U2Pt2Sn (P42/mnm): calculated and measured properties

Band gap
- calculated, DFT-r2SCAN: 0.00 eV
- measured: 0 eV (a metal, no gap)